DFT results

At the optB88-vdW level, alpha-tin (remark: without LO-TO splitting) shows a top optical phonon of 173 cm-1. Measurements on Sn (alpha-Sn, diamond structure, Fd-3m) find a highest zone-centre phonon of 197 cm⁻¹ (film, Raman spectroscopy). At the HSE06, corrected for spin-orbit coupling level, Sr₂ZnSn₂OS₆ [P4̄2₁m] shows a calculated band gap of 3.2 eV. In experiments on Sr2ZnSn2OS6 (P-421m), the band gap is 3.52 eV (tetragonal). According to LAK, klockmannite copper(II) selenide [P6₃/mmc] has an energy of formation of -0.2 eV/atom. Measurements on it find a formation enthalpy of -39.6 kJ/mol, or -0.205 eV per atom (at 298 K, by calorimetry). According to B3LYP, LuNiC2 [Amm2] has a volume of 12 Å³/atom. According to HSE06+D3, neodymium hexaboride [Pm3̄m] (remark: 4f levels left out) has a calculated band gap of 0.0 eV. At the LAK level, delafossite LaCuO2 [R-3m] shows an energy of formation of -2.6 eV/atom. At the G0W0@HSE06 with spin-orbit coupling level, ilmenite iron(II) titanate (after r2SCAN+U structural relaxation) shows a calculated band gap of 2.5 eV. According to PBE0, HoIr2 [Fd-3m] has a volume of 18 Å³/atom. In experiments on it, the volume is 17.60 Å³/atom (diffraction). According to r2SCAN, Li2O [Fm-3m] has a cohesive energy of 3.98 eV per atom. Experimentally, Li2O (Fm-3m) has a cohesive energy of 275.99 kcal/mol (single crystal, 0 K). At the HSE06+D3 level, naquite (iron monosilicide) shows an elastic constant C33 of 362 GPa, an elastic constant C44 of 152 GPa and an elastic constant C66 of 152 GPa. In the lab, it shows a C44 of 139.2 GPa (single crystal, 6.5 K, ultrasonic pulse-echo). According to HSE06, CsNbB₂O₆ [Pmn2₁] has a lattice constant a of 7.561 Å, a lattice constant b of 4.028 Å and a lattice constant c of 9.782 Å. Experimentally, it has a = 7.527, b = 3.988, c = 9.717 Å (diffraction, on the paper's own axes). According to revTPSS, fluorite cadmium fluoride has an elastic constant C33 of 175 GPa, an elastic constant C44 of 22.0 GPa and an elastic constant C66 of 22.0 GPa. As measured, it has a C44 of 21.8 GPa (cubic). At the r2SCAN+rVV10 level, rhenium tetraboride [P6₃/mmc] shows an energy of formation of -0.2 eV/atom. At the PBE+U level, tetragonal zircon BiVO4 [I41/amd] shows an elastic constant C33 of 260 GPa, an elastic constant C44 of 34.8 GPa and an elastic constant C66 of 11.1 GPa. According to LAK, garnet-type Co₃Al₂Si₃O₁₂ has an energy of formation of -2.6 eV/atom. At the PET-OMat (a learned potential that was trained on PBE), at its own relaxed structure and not DFT's level, thallium(I) telluride [C2/c] shows an energy of formation of -0.3 eV/atom. When Tl2Te (C2/c) is measured, the formation enthalpy is -19.2 kcal/mol (298 K). According to HSEsol, orthorhombic yttrium orthoferrite [Pnma] has a calculated least direct gap of 3.53 eV. In experiments on YFeO3 (Pnma), the band gap is 2.6 eV (n-type). According to r2SCAN, francisite (BiCu₃O₂(SeO₃)₂Cl) has a volume of 15 Å³/atom. Experimentally, it has a volume of 14.73 Å³/atom (diffraction). At the r2SCAN0 level, weissbergite (TlSbS2) [P-1] (on the r2SCAN+rVV10 structure) shows a calculated least direct gap of 2.70 eV. In experiments on TlSbS2 (P-1), the smallest direct gap is 1.69 eV (300 K, reflectivity). At the PBE0 level, α-strontium metasilicate shows an energy of formation of -3.1 eV/atom. Experiment gives SrSiO3 (C2/c) a formation enthalpy of -1633 kJ/mol (298 K, Kubaschewski's thermochemical tables). According to vdW-DF2, V₅Ge₃ [I4/mcm] has a lattice constant a of 9.763 Å and a lattice constant c of 4.953 Å. Experiment gives V5Ge3 (I4/mcm) a = 9.566, c = 4.841 Å (polycrystal, powder X-ray diffraction). According to vdW-DF3-opt2, B2 RhGa [Pm-3m] has an energy of formation of -0.6 eV/atom. When RhGa (Pm-3m) is measured, the formation enthalpy is -146.4 kJ/mol (powder, high-temperature direct synthesis calorimetry). At the rev-vdW-DF2 level, NaCl-type yttrium monosulfide shows a volume of 21 Å³/atom. Measurements on it find a volume of 20.65 Å³/atom (diffraction). According to r2SCANh, mullite-type BiMn₂O₅ has a spin moment of Mn of 3.25 μB. At the HSE06+D3 level, cubic sodium sulfide shows a bulk modulus of 36 GPa. In the lab, it shows a bulk modulus of 49.4 GPa (antifluorite, isothermal, literature value used as model input). At the r2SCANh level, rock-salt ScN [Fm-3m] shows a calculated band gap of 0.9 eV. When ScN (Fm-3m) is measured, the band gap is 0.9 eV. At the LAK level, uvarovite (Ca₃Cr₂Si₃O₁₂) shows a bulk modulus of 163 GPa. As measured, it has a bulk modulus of 155 GPa (uvarovite, powder, 298 K, Birch fit with B' fixed at 5, high-pressure X-ray diffraction). According to MACE-MPA-0 (a learned potential that was trained on PBE), at its own relaxed structure and not DFT's, rock-salt hafnium carbide [Fm3̄m] has a volume of 13 Å³/atom. At the PET-OMAD, Reuss's bound at 300 K, on a structure that the potential relaxed and DFT didn't level, zinc-blende gallium arsenide shows a bulk modulus of 62 GPa. In experiments on GaAs (F-43m), the bulk modulus is 75 GPa (cubic). According to HSEsol, half-Heusler TiPtSn [F-43m] has an energy of formation of -1.0 eV/atom. At the HSE06+D3 level, Pb4(BO3)2(SO4) [P21/c] shows an energy of formation of -1.7 eV/atom. According to r2SCAN, Fe₂Mo₃O₈ [P6₃mc] has an energy of formation of -1.9 eV/atom.